Computed values

With r2SCAN+rVV10, we obtain for Ba4Pt (Pm-3m) (+1.5% biaxial strain in the (001) plane) a volume of 51.6 A^3/atom.

With PET-MAD-S 1.6 (machine-learned potential), we obtain for CsCl-type MgLa a volume of 31.6 A^3/atom. In experiments on it, the volume is 31.17 Å³/atom (diffraction).

Calculations on GeSi₁₃ (Cm) with DFT-r2SCAN yield a volume of 20.3 A^3/atom.

Calculations on Rh21B6Sn2 (Fm-3m) with DFT-PBEsol yield a volume of 12.5 A^3/atom.